optB88-vdW gives Ta<sub>3</sub>Cu<sub>5</sub> (P4/mmm) an electronic DOS in a window of about ±0.2 eV centered on the Fermi energy of 0.801 states/eV per atom. r²SCAN+D3(BJ) predicts that ordered ZrS<sub>1.25</sub>Te<sub>0.75</sub> (Pm) has a formation energy per atom of -1.55 eV/atom. DFT-HSE06 gives YHgPb (P6<sub>3</sub>mc) a min. optical phonon freq. at Γ (imag. as negative) of -30.67 1/cm. DFT-r2SCAN gives InGa2AlSb4 (P-42m) a compression modulus of 52 GPa. SCAN gives LaPd<sub>4</sub>Ag (F-43m) (remark: doubtful: it includes the strain energy of another functional's geometry) a formation energy per atom of -0.58 eV/atom. DFT-r2SCAN gives MgCdZn4O6 (Cm) a volume of 12.5 Å³ per atom. DFT-PBEsol gives ordered Ga<sub>0.75</sub>Al<sub>0.25</sub>N (P3m1) (uniaxial strain ε = -0.8% along [0001]) a volume of 11.1 Å³ per atom. DFT-r2SCAN predicts that In<sub>2</sub>Ge<sub>2</sub>S<sub>7</sub> (Fd-3m) has a volume of 20.5 Å³ per atom. DFT-r2SCAN gives MnTiF<sub>6</sub> (R-3) a single-crystal elastic constant C44 of 35.67 GPa, a max. atomic spin moment m<sub>s</sub> of 4.392 μ_B, a Poisson's ratio (Voigt–Reuss–Hill average) of -0.009, a longitudinal wave velocity of the polycrystalline aggregate of 3.675 km s⁻¹, a v<sub>t</sub> (polycrystal) of 2.610 km s⁻¹ and a Debye temperature Θ<sub>D</sub> from the average sound velocity of 351.1 K. r²SCAN+D3(BJ) gives Ta<sub>2</sub>W<sub>2</sub>S<sub>7</sub>Te (P3m1) an electronic DOS in a window of about ±0.4 eV centered on the Fermi energy of 0.400 states/eV per atom. DFT-PBEsol predicts that Pb<sub>2</sub>BiTaO<sub>6</sub> (C2/m) has an electron effective mass of 0.43 m0. DFT-HSE06 gives orthorhombic BeSiN<sub>2</sub> (-1.5% (001) biaxial strain) a maximum first-shell Si–neighbour separation r<sub>max</sub> of 1.744 angstrom and a lattice strain perpendicular to the (001) planes of 0.453 %. PET-OMAD-S (machine-learned potential) predicts that AlCuSSe (C2/m) has an arithmetic mean of the Voigt and Reuss shear moduli of 29.41 GPa, a polycrystalline Young's modulus (Hill) of 78.05 GPa, a Poisson's ratio (Voigt–Reuss–Hill average) of 0.327, a longitudinal wave velocity of the polycrystalline aggregate of 4.944 km s⁻¹, a v<sub>t</sub> (polycrystal) of 2.506 km s⁻¹ and a Debye temperature Θ<sub>D</sub> from the average sound velocity of 319.9 K. DFT (LDA) predicts that BaHTeI (P6<sub>3</sub>mc) (remark: doubtful: it relaxed to a cell whose proportions differ from the given one's by over 8%; without LO-TO splitting) has a highest Γ-point phonon frequency of 1988 1/cm. MACE-MPA-0 (machine-learned potential) predicts that Zr<sub>3</sub>Si<sub>5</sub>C<sub>8</sub> (P3m1) has a min. optical phonon freq. at Γ (imag. as negative) of -65.05 1/cm. DFT-HSE06 gives rhombohedral LaCuO<sub>3</sub> (uniaxial strain ε = -2% along [0001]) a computed E<sub>g</sub> of 0.00 eV. PBEsol+D3(BJ)-ATM gives 1T-NbTe2 (P-3m1) (-0.8% uniaxial strain along [11-20]) a volume of 23.7 Å³ per atom. In experiments on unstrained NbTe2 (C2/m), the volume is 26.20 Å³/atom (diffraction). DFT-PBEsol predicts that ordered Al<sub>0.625</sub>Ga<sub>0.375</sub>N (C222) has a volume of 8.7 Å³ per atom. HSE06+D3 gives C8H20Cu2I2N4S4 (P-1) a computed minimum direct band gap of 3.326 eV. DFT-PBEsol gives TiTaO<sub>4</sub> (Cmc2<sub>1</sub>) a net spin moment of 0.17 μB/atom. MACE-MPA-0 (machine-learned potential) gives V2Ni3 (I4/mmm) a volume of 11.8 Å³ per atom. mBEEF predicts that InAlWSe<sub>6</sub> (P-31c) has a computed E<sub>g</sub> of 0.00 eV. rev-vdW-DF2 gives FePtF<sub>6</sub> (P-31c) (spin-unpolarized) (remark: doubtful: it includes the strain energy of another functional's geometry) a total energy with respect to the ferromagnetically initialised solution of 889.6 meV per Fe atom. DFT-PBEsol predicts that Rb<sub>2</sub>CuRhF<sub>6</sub> (Fm-3m) (remark: without LO-TO splitting) has a highest Γ-point phonon frequency of 455 1/cm. DFT-HSE06 gives FeCo2Pb (Fm-3m) (on the lattice of FeCo2Ga) a single-crystal elastic constant C44 of 151.7 GPa, a max. atomic spin moment m<sub>s</sub> of 3.297 μ_B, a Poisson's ratio (Voigt–Reuss–Hill average) of 0.342, a longitudinal wave velocity of the polycrystalline aggregate of 5.955 km s⁻¹, a v<sub>t</sub> (polycrystal) of 2.915 km s⁻¹ and a Debye temperature Θ<sub>D</sub> from the average sound velocity of 426.0 K. DFT-PBEsol gives Li<sub>3</sub>Hg<sub>2</sub>In<sub>3</sub>Se<sub>8</sub> (P-4) a compression modulus of 37 GPa. DFT-HSE06 predicts that TaW<sub>6</sub>Ru (P4/mmm) has a volume of 15.8 Å³ per atom. DFT (LDA) predicts that PbCd<sub>3</sub>S<sub>4</sub> (Pm) has a volume of 24.8 Å³ per atom. AM05 gives Cs<sub>2</sub>NaMnH<sub>6</sub> (P-3m1) (-3% (0001) biaxial strain) a max. atomic spin moment m<sub>s</sub> of 1.577 μ_B, a strain energy per atom of 3.691 meV/atom and an average of the two in-plane principal stresses (tension taken as positive) of -1.038 GPa. SevenNet-l3i5+D3(BJ) (machine-learned potential) predicts that BeP<sub>2</sub> (P2<sub>1</sub>/c) (at a pressure of 2.5 GPa) has a volume of 15.2 Å³ per atom. BEEF-vdW gives Ba3Mn2S6 (I4/mmm) (spins ferromagnetic) an electronic DOS in a window of about ±0.4 eV centered on the Fermi energy of 0.298 states/eV per atom, a spin polarisation in the vicinity of the Fermi level of 76.09 % and a max. atomic spin moment m<sub>s</sub> of 3.562 μ_B. SevenNet-l3i5 (machine-learned potential) gives Hf<sub>3</sub>MoSe<sub>6</sub> (R-3) a min. optical phonon freq. at Γ (imag. as negative) of 61.53 1/cm.